First-principles data

We ran rev-vdW-DF2 on AlB2N3 (P-3m1) and found that its volume per atom is 10.9 Å^3/atom. When HfVCSi (R3m) (pressurized to 5 GPa) is calculated with PBEsol, the volume per atom is 13.0 Å^3/atom. When Au (Fm-3m) is calculated with MS2, the volume per atom is 16.9 Å^3/atom. In the lab, it shows a volume of 16.88 Å³/atom (293 K, diffraction). We ran SevenNet-l3i5 (machine-learned potential) on Ti6BSi2 (P-62m) and found that its E_f is -0.69 eV atom⁻¹. When AlNO4 (P3221) is calculated with PBEsol, the theoretical density is 2.959 g/cm³, the mean nearest-neighbour distance is 1.439 Å, the lattice parameter along the a axis is 4.413 Å, the lattice constant c is 10.48 Å and the minimum Al–neighbor distance d_min is 1.788 Å. When WMoSe2Te2 (P3m1) is calculated with HSE06, the calculated VBM–CBM gap is 0.97 eV. We ran r2SCAN on SiGe (P21/m) (biaxially strained by +1% in the (001) plane) and found that its lowest optical-branch frequency at the BZ center (negative for an imaginary mode) is 90.38 1/cm. We ran rSCAN on L12 TiPt3 (Pm-3m) and found that its bulk elastic modulus is 258 GPa. When the V-Nb-Al compound VNbAl6 (C2/m) (pressurized to 8 GPa) is calculated with vdW-DF, the calculated VBM–CBM gap is 0.00 eV. We ran r2SCAN on Al5P2As3 (R3m) (using the Ga5P2As3 cell parameters) and found that its calculated Eg (direct) is 2.658 eV. When the Li-Ca-Zn-Cd compound Li2Ca4ZnCd (R-3m) is calculated with PBE, the bulk elastic modulus is 28 GPa. When c-BP (biaxially strained by +1.5% in the (001) plane) is calculated with PBEsol, the strain energy per atom is 6.059 meV per atom and the ⟨σ∥⟩ (tension positive) is 5.345 GPa. We ran r2SCAN on hcp Li (remark: doubtful: it includes the strain energy of another functional's geometry) and found that its energy relative to fcc is 0.30 meV per atom. We ran PBEsol on Ge5SiN8 (F-43m) and found that its hole effective mass (harmonic mean over directions) is 0.690 m_e. We ran rev-vdW-DF2 on Ge2Y2Te5 (P-3m1) and found that its electron band mass is 0.20 m_e. We ran PBEsol on Zn2InAlO5 (P63/mmc) and found that its calculated VBM–CBM gap is 1.61 eV. We ran PET-MAD-S 1.6 (machine-learned potential) on the sodium bismuth sulfide NaBiS2 (R-3m) (biaxially strained by -0.8% in the (0001) plane) and found that its volume per atom is 23.8 Å^3/atom. We ran PBE on the tantalum vanadium selenide TaVSe5 (C2/m) and found that its mean distance between the Se site and its first-shell neighbors is 2.407 Å. When a sheet of HAlO2 is calculated with PBE, the conduction band minimum below the vacuum level is 1.45 eV. When the cadmium copper oxide Cd3Cu5O8 (Imm2) is calculated with LDA, the average DOS within approximately ±0.4 eV of the Fermi level is 0.391 states/eV per atom and the highest spin moment of any atom is 0.001 μ_B. We ran HSE03 on 3C-BaRuO3 and found that its calculated VBM–CBM gap is 0.00 eV. We ran PET-OMat-S (machine-learned potential) on WSiC2 (P3m1) (+0.5% biaxial strain in the (0001) plane) and found that its volume per atom is 11.8 Å^3/atom. We ran PET-MAD-S 1.6 (machine-learned potential) on the yttrium gallium aluminum nitride Y3Ga2Al3N8 (P3m1) and found that its volume per atom is 13.4 Å^3/atom. We ran revPBE on Li4Cl3Br (Cmmm) (-3% strain applied along the [100] axis) and found that its strain energy per atom is 2.526 meV per atom and its applied uniaxial stress (σ > 0 for tension) is -1.415 GPa.